DFT results

Na3Ca2Cl7 [I4/mmm, tetragonal] by MACE-MPA-0 (machine-learned potential) → lowest optical phonon at the zone centre (negative if imaginary) -94.91 cm⁻¹
Ti (titanium) [P6/mmm, hexagonal], +3% isotropic strain within the (10-10) plane by PET-OMAD-S (machine-learned potential) → lowest optical phonon at the zone centre (negative if imaginary) 99.00 cm⁻¹
CrPt2CoO4 [C2/m, monoclinic], -0.75% isotropic strain within the (001) plane by GGA-PBEsol → longest distance from O to its first shell of neighbours 1.988 Å, strain normal to the (001) plane 0.879 %
face-centered cubic platinum, +1.2% isotropic strain within the (111) plane by PET-OMAD-S (machine-learned potential) → volume 15 Å³ per atom; vs lab value: unstrained Pt (Fm-3m): volume 15.08 Å³/atom (diffraction)
zinc-blende InP [F-43m], -3% biaxial strain in the (001) plane by DFT-LDA → volume 24 Å³ per atom; vs lab value: unstrained InP (F-43m): volume 25.27 Å³/atom (diffraction)
Y3Sc4InN8 [Pm, monoclinic] by GGA-PBE → hole mass (harmonic mean over directions) 0.439 m_e
GeSSe [P3m1, trigonal] by rev-vdW-DF2 → lowest optical phonon at the zone centre (negative if imaginary) 133.7 cm⁻¹
B2 LaMg [Pm-3m] by GGA-PBE → formation energy -0.1 eV per atom; vs lab value: formation enthalpy -17.991 kJ/mol (298 K)